First-principles data

| compound | space group | system | method | remark | total magnetic moment per atom [Bohr magnetons per atom] | experimental value |
|---|---|---|---|---|---|---|
| MnNiSrAs2 | I-4m2 | - | LAK | doubtful | 0.60 | - |
| ReMoS3Se | P3m1 | - | MS2 | - | 0.09 | - |
| TaTi2HfO8 | Cmmm | - | PBE | - | 0.08 | - |
| Co3GdB2 | P6/mmm | +3% uniaxial strain along [0001] | PBEsol | - | 1.15 | Co3GdB2 (P6/mmm): net moment 1.09 μB/atom (extrapolated to 0 K and infinite field, at 4.2 K, by magnetometry, on a polycrystal) |
| CaTiAsI | Pmm2 | - | HSE06 | - | 0.50 | - |
| MoMnBa2O6 | Fm-3m | +4.5% biaxial strain in the (001) plane, other dimensions held | RPBE | - | 0.49 | - |
| ReSnSe4 | P2/m | at 1.5 GPa | LDA (VWN) | - | 0.00 | - |
| BeGd3CrS7 | P63 | - | PBE+U | - | 0.00 | - |
| SbVSe4 | P-6m2 | spins ferromagnetic | SCAN | - | 0.17 | - |
| RuMnAs | P-62m | +3% biaxial strain in the (0001) plane | PBE | - | 1.36 | unstrained RuMnAs (Fe2P type, P-62m): saturation moment per atom 1.3 μB |
| Ti2NiMnO6 | R3 | - | r2SCAN | not the ground state | 0.70 | - |
| MnLa2Sb4 | P-4m2 | +1.8% shear strain between [100] and [001] | LDA | - | 0.00 | - |